Computed values

compound; space group; case; expt.; theory; remark; result
ordered Sn0.125Ge0.25Si0.625; P3m1; +1.6% (0001) biaxial strain, out-of-plane dimension fixed; -; revTPSS; -; theoretical band gap 0.00 eV
BeS2Zn; P3m1; (0001) in-plane biaxial strain of -1.5%; -; GGA-PBE; -; strain normal to the (0001) plane 0.682 %
F2HfTe; P4/mmm; (001) in-plane biaxial strain of +2%; -; WC; -; theoretical smallest direct gap 0.265 eV
BaO6PbRu2; Imm2; -; -; HSE; -; net moment 0.40 μB per atom
AlFeLa2O6; R-3; (0001) in-plane biaxial strain of -3%; -; GGA-PBEsol; doubtful; net moment 0.10 μB per atom
Li2NaPb; Fm-3m; -; -; GGA-PBEsol; -; "density of states within about 0.2 eV of the Fermi level 0.420 states/eV per atom; mean Fermi velocity 6.497 10⁵ m/s; shear modulus (Hill average) 16.10 GPa; Young's modulus (Hill average) 39.42 GPa; elastic constant C11 35.80 GPa; elastic constant C12 17.82 GPa"
Al2GaInSe6; R3; strained +1.12% in shear between [0001] and [1-100]; -; GGA-PBEsol; doubtful: the gap is so narrow that the bands may be inverted; hole mass (harmonic mean over directions) 0.480 m_e
AlB2-type HfB2; P6/mmm; -3% uniaxial strain along [0001]; unstrained HfB2 (P6/mmm): volume = 9.90 Å³/atom (diffraction); r²SCAN; -; volume 9.7 Å³ per atom
HfO4Si; P-3m1; 1 GPa; -; HSE06@PBE; -; theoretical smallest direct gap 5.430 eV
ordered Ge0.9Si0.1; I-4m2; -; -; LDA; -; energy of formation 0.01 eV per atom
LiNaO; P4/nmm; -; -; GGA-PBEsol; -; volume 10.1 Å³ per atom
ordered NiGe0.5Si0.5; Pmm2; (001) in-plane biaxial strain of +2%; -; GGA-PBEsol; -; "density of states within about 0.2 eV of the Fermi level 0.317 states/eV per atom; mean Fermi velocity 5.708 10⁵ m/s; mean in-plane stress, positive in tension 4.936 GPa"
Y2AuO4; I4/mmm; -; -; GGA-PBEsol; -; energy of formation -2.51 eV per atom
Li2Pb; Fd-3m; lattice fixed to that of Ga2Pb; -; PET-OMat-S (machine-learned potential); without LO-TO splitting; top optical phonon 389 cm⁻¹
Cs2GeI6Pb; Fm-3m; -; -; GGA-PBEsol; -; "elastic constant C44 5.20 GPa; Poisson's ratio (Hill average) 0.292; longitudinal speed of sound in a polycrystal 2.543 km/s; transverse speed of sound in a polycrystal 1.378 km/s; elastic Debye temperature 129.6 K"
InN8ScY6; R-3m; -; -; GGA-PBEsol; -; volume 13.7 Å³ per atom
CGe2Si2Sn; P3m1; -; -; GGA-PBEsol; -; theoretical band gap 0.00 eV
ZrAgZnC2; I-4m2; -; -; r²SCAN; -; "density of states within about 0.2 eV of the Fermi level 0.406 states/eV per atom; elastic constant C11 136.1 GPa; elastic constant C12 108.4 GPa; elastic constant C13 59.44 GPa; elastic constant C33 158.6 GPa; elastic constant C44 -1.40 GPa"
W; Im-3m; -; -; PET-OMAD-S (machine-learned potential); -; energy relative to the fcc structure -498.1 meV/atom
Cl3K2Na; I4/mmm; -3% (001) biaxial strain, out-of-plane dimension fixed; -; vdW-DF-cx; -; mean electron mass 0.44 electron masses
ZnPb3O4; P4mm; +1% uniaxial strain along [100]; -; PET-OMAD-S+D3(BJ) (machine-learned potential); -; "energy relative to the unstrained cell 0.018 meV/atom; uniaxial stress, positive in tension 0.037 GPa"
Lu2MgO4; I4/mmm; 1.5 GPa; -; MACE-MPA-0+D3(BJ) (machine-learned potential); -; lowest optical phonon at the zone centre (negative if imaginary) -118.3 cm⁻¹
Hf3O8Sn; Cmmm; -; -; r²SCAN; -; lowest optical phonon at the zone centre (negative if imaginary) -278.9 cm⁻¹
SSe2Te2Zn5; R3m; -; -; Stillinger-Weber (force field); without LO-TO splitting; top optical phonon 417 cm⁻¹
Au2In6Sn; P-3m1; P-3m1 order with 17% unlike pairs; -; r²SCAN; -; energy of formation -0.20 eV per atom
GaSb2Sc; R-3m; -; -; PET-MAD-S 1.6 (machine-learned potential); without LO-TO splitting; top optical phonon 205 cm⁻¹
Al2CO; P-6m2; -; -; GGA-PBEsol; -; volume 10.5 Å³ per atom
α-SnSe; Pnma; -; SnSe (Fm-3m): volume = 27.27 Å³/atom (diffraction); LDA; -; volume 25.7 Å³ per atom
MnSe; P63/mmc; +0.5% biaxial strain in the (10-10) plane; -; MACE-MPA-0 (machine-learned potential); -; lowest optical phonon at the zone centre (negative if imaginary) 105.2 cm⁻¹
fluorite-type CoSi2; Fm-3m; (001) in-plane biaxial strain of -0.5%; unstrained CoSi2 (Fm-3m): volume = 12.87 Å³/atom (diffraction); GGA-PBEsol; -; volume 12.5 Å³ per atom
Cu3LiO2; R-3m; -; -; GGA-PBE; -; volume 13.2 Å³ per atom
monoclinic O2Zr; -; (001) in-plane biaxial strain of -3%; -; GGA-PBEsol; doubtful; hole mass (harmonic mean over directions) 0.940 m_e